1. SrNbNO2 (Ima2), Ge substituting for N, 1 in 6: DFT-HSE06 (remark: doubtful: it includes the strain energy of another functional's geometry) substitution energy 5.66 eV
2. 1T-silicon ditelluride, Ru incorporated on the Si sublattice (RuSi), 1 in 9: DFT-r2SCAN (remark: doubtful: it includes the strain energy of another functional's geometry) substitution energy -1.25 eV
3. Pt₂Pd₄In (C2/m): r2SCAN+SOC electronic density of states near the Fermi level (within about 0.2 eV) 0.827 states/eV per atom
4. LaYRuPd (F-43m): DFT-r2SCAN length of lattice vector a 7.052 Å
5. MgCu2GeTe4 (I-42m), Pb substituting for Cu, 1 in 10: DFT-PBEsol calculated occupied-unoccupied gap 0.000 eV
6. GeSiC(110) (I4₁md), 14.2 Å film: DFT (LDA) E_vac − E_VBM 5.20 eV
7. MoRh₃Al₂(110) (P4/mmm), 8.1 Å film: vdW-DF-cx electronic density of states near the Fermi level (within about 0.2 eV) 0.646 states/eV per atom
8. tantalum disilicide (P3₂12), Fe incorporated on the Ta sublattice (FeTa), 1 in 9: DFT-r2SCAN length of lattice vector a 4.726 Å, unit cell dimension c 6.544 Å, mean dopant-site bond length (CN = 10) 2.631 Å, ΔV_atom/V_atom -2.133 %
9. Zr₈C₃N₂ (C2/m): GAM electronic density of states near the Fermi level (within about 0.4 eV) 0.406 states/eV per atom
10. Ni6AgBi (P4/mmm): DFT-r2SCAN volume 12.9 Å³ per atom
11. PbTe₂(100) (I4/mcm), 3.4 Å film: PET-MAD-S 1.6 (machine-learned potential) specific surface energy 0.39 J/m²
12. L12 PtCu₃(111), 10.6 Å film: DFT (LDA) calculated band-gap energy 0.00 eV; vs measured: bulk PtCu3 (ordered L1_2, Pm-3m): band gap = 0 eV (metallic, no gap)
13. MgAu₂F₈ (C2/m): r2SCAN+D3(BJ) (remark: doubtful: two programs disagree under rVV10) calculated largest eigenvalue gap in the neighborhood of the Fermi level 2.127 eV, calculated occupied-unoccupied gap 2.127 eV
14. Hf3ZrO8 (Pm): r2SCANh (remark: doubtful: it includes the strain energy of another functional's geometry) E_mix (ref. HfO₂ and ZrO₂, both Pnma) 0.891 meV per atom
15. TiRhGe (P6₃/mmc): r2SCAN+D3(BJ) electronic density of states near the Fermi level (within about 0.2 eV) 0.577 states/eV per atom
16. KInGe₂O₆ (C2/c): DFT-HSE06 volume 13.5 Å³ per atom
17. SrMg₂PtSi(100) (I4mm), 8.8 Å film: SCAN+rVV10 work function Φ 3.51 eV
18. VAlO₃(010) (P2₁/m), 12.2 Å film: DFT-r2SCAN (remark: not the ground state) electron affinity (EA) 3.57 eV
19. cadmium pyrophosphate (P1̄), neutral P vacancy (VP) (site 1 of 2), 44-atom cell, from the pure elements: DFT-r2SCAN ΔEf 11.42 eV
20. Cs₂CuMnCl₆(100) (I4/mmm), 3.6 Å film: DFT-r2SCAN avg. NN distance rNN 2.446 Å, extent of the slab's atomic coordinates along the surface normal 3.216 Å, minimum atomic pair distance r_min 2.081 Å
21. Ti₄Co₂Al₅ (P2/m): DFT-PBEsol incompressibility 126 GPa
22. L12 TaIr₃: DFT-PBEsol calculated band-gap energy 0.00 eV
23. 2H-niobium disulfide (P6₃/mmc): LDA (VWN) electronic density of states near the Fermi level (within about 0.4 eV) 0.720 states/eV per atom
24. WO3 (P4/nmm), Er substituting for W, 12.5% Er: DFT-PBEsol total spin magnetic moment of the cell 5.999 μB, highest spin moment of any atom 3.115 μB
25. TaCrGe, slab model of the (101̄0) surface, about 12 Å thick (on the ordered crystal's own axes), with Nb for the outermost Ta: DFT-HSE06 calculated band-gap energy 0.00 eV
26. NaMnGe2O6 (C2/c): BLYP highest spin moment of any atom 3.605 μB; vs measured: ordered moment = 1.92 μB (for Mn, 3 K, neutron powder diffraction)
27. Cr₂Ag₂SbS₆ (C2/m): DFT (LDA) (remark: doubtful: the gap is so narrow that the bands may be inverted) harmonic average of the effective mass of holes over crystal directions 0.745 m0
28. Ca₃LaZn₈ (P3), neutral Ca vacancy (VCa) (next to 3 Ca, 1 La and 12 Zn), 36-atom cell: DFT (LDA) electronic density of states near the Fermi level (within about 0.4 eV) 0.513 states/eV per atom
29. Mg5Rh4Pt (P4/mmm), Pd substituting for Pt, 1 in 4: HSE12 electronic density of states near the Fermi level (within about 0.4 eV) 0.295 states/eV per atom
30. Rb₄SSe(112̄0) (R3̄m), 11.0 Å film: LAK (remark: doubtful: it includes the strain energy of another functional's geometry) specific surface energy 0.27 J/m²
31. SrLaCuTe₃(010) (P2₁/m), 8.7 Å film: DFT-HSE06 E_vac − E_VBM 5.18 eV
32. YRhPO (P4/nmm): DFT-HSE06 (remark: doubtful: it includes the strain energy of another functional's geometry) formation energy from the elements -2.26 eV/atom